Calculated properties

Q: What does r2SCAN+D3(BJ)-ATM give for AlAu₂ [Cmmm, orthorhombic]?
A: The average DOS within approximately ±0.2 eV of the Fermi level is 0.201 states/eV per atom.

Task: estimate the HSE06 hybrid DFT result for Cl₅Cs₂OW [I4mm, tetragonal].
Answer: average DOS within approximately ±0.2 eV of the Fermi level 0.486 states/eV per atom

Task: estimate the HSE06 hybrid DFT result for CSc₂TiZn [P4/mmm, tetragonal].
Answer: average DOS within approximately ±0.2 eV of the Fermi level 0.477 states/eV per atom, G_Hill 96.27 GPa, Young's modulus (Voigt–Reuss–Hill average) 227.1 GPa, second-order elastic constant C11 252.0 GPa, second-order elastic constant C12 26.66 GPa and second-order elastic constant C13 60.45 GPa

Q: What does r2SCAN meta-GGA give for PtSiTi [P6₃mc, hexagonal]?
A: The average DOS within approximately ±0.2 eV of the Fermi level is 0.313 states/eV per atom and the total-energy difference E − E_F4̄3m is 62.56 meV per atom.

Task: estimate the DFT (PBEsol) result for Ag₂HfZn [Fm3̄m, cubic].
Answer: average DOS within approximately ±0.2 eV of the Fermi level 0.358 states/eV per atom, Fermi velocity averaged over the Fermi surface 6.280 10⁵ m/s, G_Hill 24.04 GPa, Young's modulus (Voigt–Reuss–Hill average) 67.95 GPa, second-order elastic constant C11 136.4 GPa and second-order elastic constant C12 128.0 GPa

Q: What does PBEsol+SOC give for As₂La₃Sb [P3̄m1, trigonal]?
A: The average DOS within approximately ±0.2 eV of the Fermi level is 0.151 states/eV per atom.

Q: What does r2SCAN meta-GGA give for Au₃Zn₂ [Immm, orthorhombic] (constrained to the Au₃Cu₂ lattice)?
A: The average DOS within approximately ±0.2 eV of the Fermi level is 0.240 states/eV per atom.

Q: What does PBEsol+U give for KSe₂Sm [R3̄m, rhombohedral] (external pressure of 0.5 GPa)?
A: The average DOS within approximately ±0.2 eV of the Fermi level is 1.192 states/eV per atom, the Fermi velocity averaged over the Fermi surface is 1.384 10⁵ m/s, the spin polarisation near the Fermi level is 68.06 % and the largest local magnetic moment (spin contribution) is 5.325 μB.

Q: What does vdW-DF2 give for AlCo₂Si [Fm3̄m, cubic] ((110) in-plane biaxial strain of -0.8%)?
A: The average DOS within approximately ±0.2 eV of the Fermi level is 0.341 states/eV per atom, the Fermi velocity averaged over the Fermi surface is 5.366 10⁵ m/s, the spin polarisation near the Fermi level is 47.37 %, the largest local magnetic moment (spin contribution) is 0.617 μB, the energy relative to the unstrained structure is 1.499 meV per atom and the half-trace of the in-plane stress tensor (compression negative) is -2.625 GPa.

Q: What does AM05 give for MoRu₅ [P6̄2m, hexagonal]?
A: The average DOS within approximately ±0.2 eV of the Fermi level is 0.791 states/eV per atom.

Q: What does r2SCAN+rVV10 give for LiPd₂Sn [Fm3̄m, cubic]?
A: The average DOS within approximately ±0.2 eV of the Fermi level is 0.372 states/eV per atom and the Fermi velocity averaged over the Fermi surface is 9.311 10⁵ m/s.

Q: What does PBEsol+SOC give for Pb₃Rh₅ [Cmmm, orthorhombic]?
A: The average DOS within approximately ±0.2 eV of the Fermi level is 0.648 states/eV per atom.

Task: estimate the AM05 result for TaPt3 [P4/mmm].
Answer: average DOS within approximately ±0.2 eV of the Fermi level 0.770 states/eV per atom and Fermi velocity averaged over the Fermi surface 5.479 10⁵ m/s

Task: estimate the DFT (PBEsol) result for Sr2BeAs2 [Cmc21].
Answer: average DOS within approximately ±0.2 eV of the Fermi level 0.090 states/eV per atom, G_Hill 26.39 GPa, Young's modulus (Voigt–Reuss–Hill average) 65.92 GPa, polycrystalline Poisson's ratio ν (Hill average) 0.249, v_L (polycrystal) 4.277 km s⁻¹ and transverse sound velocity v_t of the polycrystalline aggregate 2.473 km s⁻¹

Task: estimate the HSE06 hybrid DFT result for WP2 [Cmc21].
Answer: average DOS within approximately ±0.2 eV of the Fermi level 0.138 states/eV per atom

Task: estimate the HSE06 hybrid DFT result for Al₂NiRh [Pmma, orthorhombic].
Answer: average DOS within approximately ±0.2 eV of the Fermi level 0.316 states/eV per atom

Q: What does r2SCAN meta-GGA give for SbSeY₂ [P4/mmm, tetragonal]?
A: The average DOS within approximately ±0.2 eV of the Fermi level is 0.352 states/eV per atom and the Fermi velocity averaged over the Fermi surface is 7.267 10⁵ m/s.

Q: What does DFT (PBEsol) give for Hf2RhNiCu2Al2 [P-4m2]?
A: The average DOS within approximately ±0.2 eV of the Fermi level is 0.565 states/eV per atom, the G_Hill is 30.79 GPa, the Young's modulus (Voigt–Reuss–Hill average) is 87.02 GPa, the second-order elastic constant C11 is 239.2 GPa, the second-order elastic constant C12 is 112.7 GPa and the second-order elastic constant C13 is 148.1 GPa.

Task: estimate the DFT (PBEsol) result for Al₄FeTi₃ [P4/mmm, tetragonal].
Answer: average DOS within approximately ±0.2 eV of the Fermi level 0.957 states/eV per atom, G_Hill 78.78 GPa, Young's modulus (Voigt–Reuss–Hill average) 196.9 GPa, second-order elastic constant C11 221.7 GPa, second-order elastic constant C12 78.20 GPa and second-order elastic constant C13 104.6 GPa

Task: estimate the HSE06 hybrid DFT result for PtZn₂ [I4/mmm, tetragonal].
Answer: average DOS within approximately ±0.2 eV of the Fermi level 0.319 states/eV per atom and Fermi velocity averaged over the Fermi surface 7.978 10⁵ m/s

Task: estimate the WC result for AlIrMgRh [F4̄3m, cubic].
Answer: average DOS within approximately ±0.2 eV of the Fermi level 0.263 states/eV per atom and Fermi velocity averaged over the Fermi surface 9.429 10⁵ m/s

Q: What does DFT-LDA give for hexagonal close-packed titanium (-1% axial strain in the [0001] direction)?
A: The average DOS within approximately ±0.2 eV of the Fermi level is 1.135 states/eV per atom, the Fermi velocity averaged over the Fermi surface is 2.689 10⁵ m/s, the energy relative to the unstrained structure is 0.624 meV per atom and the σ (uniaxial, tension positive) is -1.485 GPa.

Task: estimate the r2SCAN meta-GGA result for Ge₂NiPd [Pmc2₁, orthorhombic].
Answer: average DOS within approximately ±0.2 eV of the Fermi level 0.295 states/eV per atom

Q: What does HLE17 give for Co₂HfSi₂ [I4/mmm, tetragonal] ((110) in-plane biaxial strain of -2%)?
A: The average DOS within approximately ±0.2 eV of the Fermi level is 0.570 states/eV per atom.

Q: What does WC give for L12 trinickel aluminide ((001) in-plane biaxial strain of +0.8%)?
A: The average DOS within approximately ±0.2 eV of the Fermi level is 1.081 states/eV per atom, the Fermi velocity averaged over the Fermi surface is 2.165 10⁵ m/s, the spin polarisation near the Fermi level is -18.18 % and the largest local magnetic moment (spin contribution) is 0.151 μB.
When unstrained Ni3Al (cubic Cu3Au type (L1_2), Pm-3m) is measured, the ordered moment is 0.075 μB (for Ni, magnetisation).

Task: estimate the r2SCAN meta-GGA result for ordered BaSn₀.₅Ge₀.₅ [Amm2, orthorhombic] (+2.25% (001) biaxial strain, out-of-plane dimension fixed).
Answer: average DOS within approximately ±0.2 eV of the Fermi level 0.289 states/eV per atom, Fermi velocity averaged over the Fermi surface 3.388 10⁵ m/s, energy relative to the unstrained structure 8.601 meV per atom and half-trace of the in-plane stress tensor (compression negative) 1.639 GPa

Task: estimate the r2SCAN+rVV10 result for NbAu2 [I4/mmm].
Answer: average DOS within approximately ±0.2 eV of the Fermi level 0.632 states/eV per atom and Fermi velocity averaged over the Fermi surface 3.907 10⁵ m/s

Q: What does MS-B86bl give for MgY2 [P4/mmm]?
A: The average DOS within approximately ±0.2 eV of the Fermi level is 1.313 states/eV per atom.

Task: estimate the r2SCAN+rVV10 result for AlNi₂ [Cmc2₁, orthorhombic].
Answer: average DOS within approximately ±0.2 eV of the Fermi level 0.715 states/eV per atom

Task: estimate the r2SCAN meta-GGA result for CaNiO₆Ru [P312, trigonal] (constrained to the BaRuNiO₆ lattice).
Answer: average DOS within approximately ±0.2 eV of the Fermi level 0.379 states/eV per atom, spin polarisation near the Fermi level 100 % and largest local magnetic moment (spin contribution) 1.183 μB

Q: What does optB88-vdW give for TiVW₂ [P4/mmm, tetragonal]?
A: The average DOS within approximately ±0.2 eV of the Fermi level is 1.259 states/eV per atom and the Fermi velocity averaged over the Fermi surface is 4.296 10⁵ m/s.

Task: estimate the vdW-DF-cx result for Fe₂MnSi [Fm3̄m, cubic].
Answer: average DOS within approximately ±0.2 eV of the Fermi level 1.014 states/eV per atom, Fermi velocity averaged over the Fermi surface 1.316 10⁵ m/s, spin polarisation near the Fermi level 98.38 % and largest local magnetic moment (spin contribution) 2.431 μB